DFT results

At the r2SCAN meta-GGA level, SrNi2S3 (space group P41212) shows an atomic volume of 20.1 A^3/atom.
At the r²SCAN+rVV10 level, Sn3SbSe2 (space group Pnma) shows an atomic volume of 28.0 A^3/atom.
According to r2SCAN meta-GGA, ScHfAu2 (space group P4/mmm) has an atomic volume of 19.4 A^3/atom.
At the r2SCAN meta-GGA level, Ba7Ti(BO3)6 (space group R-3) shows an atomic volume of 14.7 A^3/atom.
According to r²SCAN+U, Ca2CrHfO6 (space group P21/c) has an atomic volume of 11.6 A^3/atom.
According to r2SCAN meta-GGA, KAg2ZnF5 (space group Immm) has an atomic volume of 14.7 A^3/atom.
At the r²SCAN+rVV10 level, C14H18BrNOS (space group P21) shows an atomic volume of 9.9 A^3/atom.
According to r2SCAN meta-GGA, Yb2AlGe3 (space group Pnma) has an atomic volume of 21.4 A^3/atom.
At the r²SCAN+rVV10 level, KInBr3 (space group P-3) shows an atomic volume of 33.3 A^3/atom.
According to r²SCAN+rVV10, Ca3Ag4Bi4 (space group Immm) has an atomic volume of 26.1 A^3/atom.
According to r2SCAN meta-GGA, SrFeCoSi2 (space group I-4m2) has an atomic volume of 17.0 A^3/atom.
According to r2SCAN meta-GGA, Li2Ca2IrO6 (space group C2/m) has an atomic volume of 12.8 A^3/atom.
At the r²SCAN+U+rVV10 level, CsMn4Cl9 (space group I41/a) shows an atomic volume of 24.7 A^3/atom.
According to r2SCAN meta-GGA, MgSi2 (space group R-3m) has an atomic volume of 19.2 A^3/atom.
At the r2SCAN meta-GGA level, Rb3B6O10Br (space group R3m) shows an atomic volume of 13.9 A^3/atom.
According to r2SCAN meta-GGA, CuAgZn6 (space group P-6m2) has an atomic volume of 14.0 A^3/atom.
According to r²SCAN+U, AcCoF6 (space group C2/m) has an atomic volume of 12.9 A^3/atom.
According to r2SCAN meta-GGA, LiPuAg2Sb2 (space group P-3m1) has an atomic volume of 22.8 A^3/atom.
At the r2SCAN meta-GGA level, Sc2ZrNi2 (space group P4/mbm) shows an atomic volume of 18.0 A^3/atom.
According to r2SCAN meta-GGA, In8Sn3 (space group C2/m) has an atomic volume of 26.7 A^3/atom.
According to r2SCAN meta-GGA, ZrAgAl2 (space group P4/mmm) has an atomic volume of 17.6 A^3/atom.
According to r²SCAN+U+rVV10, K3FeCl5 (space group I422) has an atomic volume of 26.9 A^3/atom.
According to r2SCAN meta-GGA, Y5Mg16Cu5 (space group Cmcm) has an atomic volume of 21.9 A^3/atom.
At the r2SCAN meta-GGA level, VRh5In4 (space group P4/mmm) shows an atomic volume of 16.0 A^3/atom.
At the r²SCAN+rVV10 level, Tl3Ce3US8 (space group R-3m) shows an atomic volume of 29.6 A^3/atom.
At the r2SCAN meta-GGA level, RhPt8Al2 (space group C2/m) shows an atomic volume of 14.8 A^3/atom.
According to r²SCAN+rVV10, Tl2HCl3 (space group P-1) has an atomic volume of 27.8 A^3/atom.
According to r²SCAN+rVV10, NpCCl (space group C2/m) has an atomic volume of 20.6 A^3/atom.
According to r²SCAN+U, Ni(SeO3)2 (space group P21/c) has an atomic volume of 13.0 A^3/atom.
At the r2SCAN meta-GGA level, YbAc2Mg (space group Fm-3m) shows an atomic volume of 37.2 A^3/atom.
According to r²SCAN+rVV10, GaAs (space group P42/mnm) has an atomic volume of 23.7 A^3/atom. When GaAs (F-43m) is measured, the volume is 22.59 Å³/atom (diffraction).
At the r2SCAN meta-GGA level, CaZrRh2 (space group P4/mmm) shows an atomic volume of 18.9 A^3/atom.